Simulation summary

Al5Cu4Ag3 (Cmm2, No. 35), external pressure of 20 GPa by WC -> calculated band gap 0.0 eV
ReWS4 (P-6m2, No. 187) by rev-vdW-DF2 -> density of states within about 0.2 eV of the Fermi level 0.540 states/eV per atom, spin polarisation near the Fermi level 14.72 %, largest spin moment on one atom 0.407 μB
magnesium hexafluorozirconate (MgZrF6) (Fm-3m, No. 225), external pressure of 5 GPa by DFT (PBE) -> volume 15 Å³ per atom
ordered Ga0.625Al0.375As (P3m1, No. 156), ordered, space group P3m1, 12% unlike pairs by DFT (PBE) -> energy relative to the P3m1 order with 25% unlike pairs -0.590 meV/atom
iron(III) tantalate (FeTaO4) (Cmmm, No. 65) by LAK (remark: not the ground state) -> net moment 0.8 μB per atom
rock salt lithium iodide by DFT (PBE) -> shear modulus (Hill average) 13.40 GPa, Young's modulus (Hill average) 32.68 GPa, elastic constant C11 34.81 GPa, elastic constant C12 11.67 GPa, elastic constant C44 14.78 GPa [experiment: shear modulus 10.89 GPa (rock salt, single crystal, 295 K, Hill average of single-crystal constants, ultrasonic pulse), Young's modulus 27.45 GPa (NaCl structure, polycrystal, 298 K, Voigt-Reuss-Hill average of single-crystal constants, from single-crystal elastic constants), C11 28.5 GPa (300 K), C12 14.21 GPa (NaCl type, single crystal, 295 K), C44 13.5 GPa (rock salt, single crystal)]
Al2Co (I4/mmm, No. 139) by RPBE -> volume 13 Å³ per atom
Cd5HgS5Se (P3m1), at 0.5 GPa by SevenNet-0+D3(BJ) (machine-learned potential) -> volume 26 Å³ per atom
NiCoGeO4 (C2/m, No. 12) by PBE+U -> volume 11 Å³ per atom
PTO (PbTiO3) (R3m, No. 160) by DFT (PBE) -> density 7.783 g/cm³, mean distance to the nearest neighbour 1.997 Å, lattice constant a 5.640 Å, lattice constant c 7.041 Å, mean distance from the Pb site to its 12 nearest neighbours 2.859 Å [experiment: PbTiO3 (P4mm): density 7.9 g/cm³ (single crystal)]
CoAgGe2 (Pmn21), at 4.5 GPa by DFT (PBEsol) -> volume 15 Å³ per atom
ordered ZnGe0.5Si0.5N2 (P21, No. 4), [001]–[010] shear strain: +4.5% by HSE06@PBE -> calculated band gap 4.1 eV